Computed values

compound & space group & system & theory & V/N [Å³/atom] & experiment \\
\hline
Pt6AuSb & Fm-3m & - & SG4 & 15.8 & - \\
Ca3Mn2O5 & Immm & - & PBEsol & 12.0 & - \\
Ge2BiSbTe5 & R3m & - & optB86b-vdW & 31.2 & - \\
chalcopyrite CuGaS2 & I-42d & - & PET-OMat-S (machine-learned potential) & 19.1 & volume 18.75 Å³/atom (diffraction) \\
Cr2S3 & R-3c & - & PBEsol & 16.3 & - \\
MgAg2SiTe4 & I-42m & (100) plane strained biaxially by -3% & MACE-MPA-0 (machine-learned potential) & 31.6 & - \\
Ag2ZnSiS2Se2 & Fmm2 & - & HSE06 & 22.7 & - \\
WGeSi & I4mm & - & r2SCAN & 14.2 & - \\
Hf2GaBi3 & P-4m2 & (001) plane strained biaxially by -4.5% & WC & 22.5 & - \\
AuAg2 & C2/m & (001) plane strained biaxially by -2.25% & OFR2 & 16.6 & - \\
hafnon (HfSiO4) & - & [001] axis strained uniaxially by +0.5% & SevenNet-l3i5 (machine-learned potential) & 11.0 & unstrained HfSiO4 (I41/amd): volume 10.73 Å³/atom (diffraction) \\
GaAl2B2Sb5 & R3m & - & r2SCAN & 24.7 & - \\